| Compound | Symmetry | System | Method | Remark | Theoretical smallest direct gap [eV] | lab value |
|---|---|---|---|---|---|---|
| BaF4Mg | Pmn21 | - | HSE06@PBE | - | 7.918 | BaF4Mg (Cmc21): optical gap = 9.5 eV (absorption onset from transmission and excitation spectra) |
| monoclinic HfO2 | - | - | r²SCAN+SOC | - | 4.651 | smallest direct gap = 5.61 eV (monoclinic, powder, 300 K, diffuse reflectance) |
| zinc-blende GeSi | F-43m | +1.6% biaxial strain in the (001) plane | HSE06@PBE | - | 2.122 | - |
| O7ScSi2Y | C2 | on the lattice of ScInSi2O7 | PBE | - | 5.026 | - |
| Ge7Si6Sn | R3 | +0.8% biaxial strain in the (0001) plane | GFN1-xTB (tight binding) | - | 0.963 | - |
| MgO3Si | Cm | at 5 GPa | HSE06@PBE | - | 3.989 | MgO3Si (enstatite, Pbca) at ambient pressure: band gap = 8.8 eV (300 K, normal-incidence specular reflectance) |
| AlI3O9 | P63 | on the lattice of GaI3O9 | LDA | doubtful: it relaxed to a cell whose proportions differ from the given one's by over 8% | 2.175 | - |
| GeN4Si2 | Imma | +1.6% biaxial strain in the (001) plane, other dimensions held | PBEsol | - | 1.736 | - |